Calculated properties

We ran revPBE on a sheet of Sn2SeS3 (+0.75% biaxial strain in its plane) and found that its E_vac − E_VBM is 6.51 eV.
When Hf2Nb2TiC5 (I4mm, No. 107) (external pressure of 6 GPa) is calculated with PBEsol, the cell volume per atom is 11.1 Å³ per atom.
When Na5AgF6 (P2/m, No. 10) (+1.6% axial strain in the [100] direction) is calculated with PBE, the unit-cell parameter a is 5.930 angstrom, the unit-cell edge length b is 3.331 angstrom, the lattice constant c is 8.257 angstrom, the mass density is 3.429 g/cm³, the mean nearest-neighbor separation is 2.352 angstrom and the shortest Ag nearest-neighbour distance is 2.454 angstrom.
When ZnSO4 (F-43m) (at 4.5 GPa) is calculated with vdW-DF-cx, the cell volume per atom is 18.9 Å³ per atom. Measurements on ZnSO4 (Pnma) at ambient pressure find a volume of 11.55 Å³/atom (diffraction).
When 2H-WSSe (-1% (0001) biaxial strain) is calculated with PET-OMat-S+D3(BJ) (machine-learned potential), the cell volume per atom is 18.4 Å³ per atom.
We ran CHGNet 0.3.0 (machine-learned potential) on L10 NiFe (P4/mmm) and found that its cell volume per atom is 11.2 Å³ per atom. Experiment gives NiFe (P4/mmm) a volume of 11.49 Å³/atom (diffraction).
When Ti2CrN3 (Immm, No. 71) (+1.6% (001) biaxial strain) is calculated with optB86b-vdW, the magnetic moment per atom is 0.30 μB per atom.
When CuMnSeTe (R3m, No. 160) is calculated with PET-OMat-S (machine-learned potential) (remark: not the ground state), the cell volume per atom is 20.0 Å³ per atom.
We ran PBEsol on TaVRe (Imma, No. 74) (+2% axial strain in the [001] direction) and found that its longest Re bond length in the first coordination shell is 2.556 angstrom and its strain averaged over the two transverse directions is -0.752 %.
We ran rev-vdW-DF2 on SnCuS2 (P4mm, No. 99) and found that its E_form is -0.29 eV atom⁻¹.
We ran PBE on SmO (F-43m, No. 216) (external pressure of 12 GPa) and found that its mean density of states in a window of roughly ±0.2 eV centred on E_F is 3.488 states/eV per atom, its average Fermi velocity is 0.307 10⁵ m/s, its degree of spin polarisation around E_F is 99.25 %, its largest local magnetic moment (spin contribution) is 5.452 μ_B and its relative enthalpy (rocksalt structure taken as zero) is 363.0 meV/atom.
We ran r²SCAN on Au3In4Sn2 (P-3m1, No. 164) (+0.75% axial strain in the [0001] direction) and found that its cell volume per atom is 24.3 Å³ per atom.